{"compound": "HfIr3B4", "space_group": "P63/m", "system": "neutral Ir antisite on the Hf site (Ir_Hf), 32-site supercell, all Δμ = 0 relative to the elemental phases", "method": "HSE06 hybrid DFT", "remark": "doubtful: it includes the strain energy of another functional's geometry", "defect formation enthalpy ΔHf [eV]": 4.34}
{"compound": "Li2AgTlCl6", "space_group": "R3", "system": "Ge substituting for Tl, 1 in 4", "method": "PBEsol+D3", "remark": "doubtful: it includes the strain energy of another functional's geometry", "substitutional energy [eV]": 0.09}
{"compound": "BeSe8", "space_group": "P1", "system": "close pair", "method": "GGA-PBEsol", "remark": "doubtful: it includes the strain energy of another functional's geometry", "E_int of the pair (< 0 for attraction) [eV]": -0.789}
{"compound": "PtBi2", "space_group": "Pnnm", "method": "SevenNet-l3i5 (machine-learned potential)", "bulk elastic modulus [GPa]": 81}
{"compound": "Zn3GaAl12", "space_group": "P4/mmm", "method": "GGA-PBEsol", "density of states within about 0.4 eV of the Fermi energy [states/eV per atom]": 0.395}
{"compound": "Mn2FeCo", "space_group": "I4/mmm", "system": "(100) surface, 3.4 Å film", "method": "GGA-PBEsol", "magnetic moment [μB per atom]": 2.83}
{"compound": "Fe2Al", "space_group": "I41/amd", "system": "(001) surface plane, d_slab = 22.3 Å", "method": "GGA-PBEsol", "workfunction [eV]": 4.46}
{"compound": "Mg2Pd3Si", "space_group": "R-3m", "system": "Ge substituting for Si, 1 in 4", "method": "r2SCAN meta-GGA", "density of states within about 0.4 eV of the Fermi energy [states/eV per atom]": 0.243}
{"compound": "Ta8Cr", "space_group": "I4/mmm", "system": "(110) surface plane, d_slab = 20.6 Å", "method": "HSE06 hybrid DFT", "remark": "doubtful: it includes the strain energy of another functional's geometry", "surface energy γ [J m⁻²]": 2.54}
{"compound": "Mg3Y4Bi", "space_group": "R-3m", "method": "r2SCAN meta-GGA", "ΔHf [eV atom⁻¹]": -0.30}
{"compound": "Fe6Pt3PdNi2", "space_group": "P4/mmm", "method": "PBEsol+DMFT", "largest paramagnetic-state d-shell local moment at long times [μB]": 2.573, "max. d-shell μ_inst [μB]": 2.792}
{"compound": "Ba2IrAgC", "space_group": "P4/mmm", "system": "neutral Ba vacancy (V_Ba), 30 atoms/cell", "method": "r2SCAN meta-GGA", "maximum host-atom displacement [Å]": 0.980}
{"compound": "Cs3RbK2Sb2", "space_group": "P3m1", "system": "(11-20) surface plane, d_slab = 6.1 Å", "method": "HSE06 hybrid DFT", "remark": "doubtful: it includes the strain energy of another functional's geometry", "surface energy γ [J m⁻²]": 0.15}
{"compound": "Nb5Ni", "system": "(010) film, about 13 Å thick ({110} on the underlying cubic axes)", "method": "optB88-vdW", "workfunction [eV]": 4.31}
{"compound": "InGa3Al4As8", "space_group": "Cm", "system": "As-site Ge (Ge_As) (site 5 of 8), 1-in-24 replacement", "method": "r2SCAN+D3(BJ)+SOC", "remark": "doubtful: it includes the strain energy of another functional's geometry", "substitutional energy [eV]": 2.02}
{"compound": "Ga3B5In4P8As4", "space_group": "C2", "method": "r2SCAN meta-GGA", "electron effective mass [m₀]": 0.36}
{"compound": "Cd7S2Te5", "space_group": "R3m", "system": "neutral Cd vacancy (V_Cd) (site 3 of 7), 42-site supercell, all Δμ = 0 relative to the elemental phases", "method": "GGA-PBEsol", "defect formation enthalpy ΔHf [eV]": 2.22}
{"compound": "Bi3SbSe6", "space_group": "P21/m", "system": "(010) surface, 4.1 Å film", "method": "r2SCAN meta-GGA", "remark": "doubtful: it includes the strain energy of another functional's geometry", "surface energy γ [J m⁻²]": 0.20}
{"compound": "In4Sn5", "space_group": "I4/mmm", "system": "Sn-site Pb (Pb_Sn) (next to 8 In and 4 Sn), 1-in-15 replacement", "method": "r2SCAN+rVV10", "remark": "doubtful", "density of states within about 0.4 eV of the Fermi energy [states/eV per atom]": 0.445}
{"compound": "Ba3HfTiMnO9", "space_group": "P3m1", "method": "rMS-RPBEl", "calculated electronic band gap [eV]": 1.97}
{"compound": "CaAuAl", "space_group": "P4/nmm", "method": "MS-B86bl", "remark": "doubtful: it includes the strain energy of another functional's geometry", "ΔHf [eV atom⁻¹]": -0.71}
{"compound": "RbSn2Br5", "space_group": "Fmmm", "method": "r2SCAN meta-GGA", "lattice parameter a [Å]": 11.99, "unit cell dimension b [Å]": 12.00, "lattice constant c [Å]": 14.99}
{"compound": "Hf3TiMn3Ir", "space_group": "Pmmm", "method": "HISS", "mean atomic volume [Å³ per atom]": 15.6}
{"compound": "Ag4CuIn", "space_group": "P4/mmm", "system": "neutral Ag vacancy (V_Ag) (12-fold site), 24 atoms/cell", "method": "optPBE-vdW", "density of states within about 0.4 eV of the Fermi energy [states/eV per atom]": 0.318}
{"compound": "HfSnS4", "space_group": "P21/m", "system": "isolated sheet, 2L", "method": "r2SCAN+D3(BJ)", "cleaving energy [J m⁻²]": 0.32}
{"compound": "FeIn2S4", "space_group": "I-42m", "system": "neutral S self-interstitial (S_i), 35 atoms/cell", "method": "PBE0-1/3", "remark": "doubtful", "calculated largest energy gap near the Fermi level [eV]": 2.669, "calculated occupied-unoccupied gap [eV]": 2.669, "experiment": "undoped FeIn2S4 (alloy, Fd-3m): band gap = 1.38 eV (300 K, optical transmission)"}
{"compound": "Rb2PuCl6", "space_group": "P-3m1", "system": "(10-10) surface plane, d_slab = 6.3 Å", "method": "HSE06 hybrid DFT", "electron affinity [eV]": 4.21}
{"compound": "Cs2SnBr4I2", "space_group": "I4/mmm", "method": "GGA-PBEsol", "bulk elastic modulus [GPa]": 11}
{"compound": "LiLa2FeO6", "space_group": "R-3", "system": "Fe-site Cd (Cd_Fe), 1-in-4 replacement", "method": "r2SCAN meta-GGA", "remark": "not the ground state", "lattice parameter a [Å]": 5.525, "lattice constant c [Å]": 13.17, "change in cell volume per atom [%]": 3.503}
{"compound": "Zr2NiAl8", "space_group": "P4/mmm", "system": "neutral Zr self-interstitial (Zr_i), 44 atoms/cell", "method": "optB88-vdW", "density of states within about 0.4 eV of the Fermi energy [states/eV per atom]": 0.387}
{"compound": "Sc6SbAs3S2", "space_group": "P-1", "system": "W substituting for Sc (next to 3 As, 2 S and 1 Sb), 1 in 18", "method": "r2SCAN+SOC", "density of states within about 0.4 eV of the Fermi energy [states/eV per atom]": 0.327}
{"compound": "V11Ir", "space_group": "C2/m", "system": "neutral vanadium vacancy (Vac_V) (site 4 of 5), 24 atoms/cell", "method": "r2SCAN meta-GGA", "density of states within about 0.4 eV of the Fermi energy [states/eV per atom]": 1.236}